HSE06 run on BaPdSe₂O₆ (No. 15) finished: theoretical band gap = 3.5 eV [experiment: band gap 2.15 eV (powder, diffuse reflectance absorption edge)]